DFT results

Task: estimate the DFT (r2SCAN) result for TiNb15Co16Ge12Si4 (R3m).
Answer: net spin moment 0.00 Bohr magnetons per atom

Q: What does r2SCAN+rVV10 give for TlSmS2 (R-3m)?
A: The calculated density is 6.48 g/cm3 and the signed distance to the hull of all other phases (positive above) is -17 meV atom⁻¹.

Task: estimate the r2SCAN+U result for α-Mn2V2O7 (P-1, no. 2).
Answer: elongation of the crystal's equilibrium form 1.24, Wulff shape flatness 1.06, area fraction of the dominant facet family in the Wulff shape 22 %, mean specific surface energy of the Wulff polyhedron 0.62 J/m², formation energy E_f of 5 nm NPs -2.258 eV atom⁻¹ and particle sphericity from the Wulff construction 0.88

Task: estimate the ensemble Monte Carlo (on r2SCAN's valleys corrected by HSE06) result for pyrochlore Y2Ge2O7 (Fd-3m, no. 227) (bands: hse06, direction: fastest, kelvin: 300, field: 100, length: 50).
Answer: electron vd,max 2.11 10⁷ cm/s, electron drift velocity vd at E = 100 kV/cm 1.05 10⁷ cm/s and transient electron drift velocity averaged over the initial 50 nm at 100 kV/cm 1.00 10⁷ cm/s

Task: estimate the DFT (r2SCAN) result for Rh2Ir2Pt4P3 (I41md, no. 109).
Answer: bulk elastic modulus 255 GPa

Task: estimate the DFT (r2SCAN) result for the BaIrO3 (010) surface (C2/c, no. 15).
Answer: surface energy σ 0.81 J/m²

Q: What does hybrid DFT (HSE06) give for Cu8SiS6 (Pmn21)?
A: The volume is 15.8 A^3/atom.

Task: estimate the an estimate of Ce³⁺'s light (PBEsol ΔSCF and a learned potential's force constants, scaled to measurement) result for CaZn(CO3)2 (P-4n2, no. 118).
Answer: estimated Ce³⁺ 5d→4f emission energy 3.10 eV

Q: What does DFT (r2SCAN) give for Ga19B5N24 (P1, no. 1) (treated as non-magnetic)?
A: The enthalpy of formation is -0.62 eV atom⁻¹.

Task: estimate the the study of adsorption in HSE06+D4 (starting from r2SCAN's structures) result for the Ni2SiP (010) surface (Pbca, no. 61).
Answer: energy of adsorption of chlorine from D4-corrected HSE06 -0.77 eV, E_ads of OH (HSE06+D4) -0.67 eV and ΔΔE_ads(Cl − OH) with the D4-corrected HSE06 hybrid functional -0.10 eV

Task: estimate the r2SCAN+rVV10 result for CsYCdS3 (Cmcm, no. 63).
Answer: net spin moment 0.00 Bohr magnetons per atom

Task: estimate the DFT (r2SCAN) result for LiIrO4 (Cmmm, no. 65).
Answer: calculated density 6.81 g/cm3, signed distance to the hull of all other phases (positive above) 99 meV atom⁻¹ and cohesive energy 4.32 eV atom⁻¹

Q: What does DFT (r2SCAN) give for PdInSb (F-43m, no. 216)?
A: The bulk elastic modulus is 91 GPa.

Task: estimate the r2SCAN+U result for Cr4HO6 (R3, no. 146).
Answer: calculated minimum direct band gap 2.44 eV

Task: estimate the DFT (r2SCAN) result for Cs3KNa8(BO3)4 (Pmm2, no. 25).
Answer: bulk elastic modulus 54 GPa

Q: What does hybrid DFT (HSE06) give for GeB2O4 (Ama2, no. 40)?
A: The calculated Eg is 5.53 eV.

Task: estimate the DFT (r2SCAN) result for CoGaB (Cmmm, no. 65).
Answer: volume 10.7 A^3/atom

Task: estimate the r2SCAN+D4 result for the HfCl2 (0001) surface (P63/mmc, no. 194).
Answer: surface energy σ 0.10 J/m²

Task: estimate the DFT (r2SCAN) result for Rh3Al4 (Cmmm, no. 65).
Answer: calculated density 6.73 g/cm3, signed distance to the hull of all other phases (positive above) 56 meV atom⁻¹, cohesive energy 5.37 eV atom⁻¹ and electronic DOS g(EF) 0.30 per eV per atom

Q: What does DFT (r2SCAN) give for PbUO4 (Pbcm, no. 57)?
A: The clamped-ion permittivity ε∞ computed with the r2SCAN functional is 5.51.

Task: estimate the r2SCAN+rVV10 result for LiCuCdSiSe2S2 (C2, no. 5).
Answer: volume 21.0 A^3/atom

Task: estimate the HSEsol result for Ni8OSe15 (P1, no. 1).
Answer: maximum magnetic moment on an individual atom 1.45 Bohr magnetons and spontaneous magnetization 0.00 T

Task: estimate the DFT (r2SCAN) result for Ta3Ru8Sn5 (Cmmm, no. 65).
Answer: G 85 GPa and E-modulus 227 GPa

Q: What does r2SCAN+rVV10 give for InBi3 (I-42d, no. 122)?
A: The volume is 31.4 A^3/atom.